DFT results

compound  space group  case  method  remark  result  observed
BaCaTi₂O₆  P4/mmm  ordered, space group P4/mmm, 67% unlike pairs  PBE0  -  computed E_gap 4.05 eV  -
MnBi₂Se₂Te₂  R3m  (0001)-plane biaxial strain: +2%  rev-vdW-DF2  -  mean atomic volume 29.2 Å^3/atom  -
FeCrO4  -  sheet  WC  -  computed E_gap 0.00 eV  -
tetrairon nitride  Pm3̄m  ferromagnetic order  LAK  doubtful  mean atomic volume 11.6 Å^3/atom  Fe4N (P-43m): volume 10.89 Å³/atom (diffraction)
Sc₃InGaN₅  Cm  -  PET-OMat-S (machine-learned potential)  without LO-TO splitting  maximum zone-center phonon frequency (no LO-TO splitting) 590 cm⁻¹  -
SnGeSe2  R-3m  +0.75% uniaxial strain along [1-100]  LDA  -  mean atomic volume 24.1 Å^3/atom  -
EuB2C  Pbam  -  PBE+U  -  mean atomic volume 12.1 Å^3/atom  -
Hf₂TiSnS₈  -  2D sheet, under an in-plane biaxial strain of +3.2%  HSE06  -  ionization potential 7.12 eV  -
HfTi₂NiSi₄  Pm  -  PBEsol  -  mean atomic volume 14.4 Å^3/atom  -
TiSiC₂  R3m  -  PBEsol  -  direction-averaged hole mass mh (harmonic mean) 1.374 m0; G_VRH 64.37 GPa; Young's modulus (Voigt–Reuss–Hill average) 173.4 GPa; elastic tensor component C11 348.7 GPa; elastic tensor component C12 112.9 GPa  -
HfSnS4  P3m1  +1.5% shear strain between [1-100] and [11-20]  PET-OMAD-S+D3(BJ) (machine-learned potential)  -  strain-induced change in total energy 0.768 meV/atom; shearing stress 0.781 GPa  -
Tl₃AlGa₂S₃Se₃  Cm  -  PET-MAD-S 1.6+D3(BJ) (machine-learned potential)  without LO-TO splitting  maximum zone-center phonon frequency (no LO-TO splitting) 360 cm⁻¹  -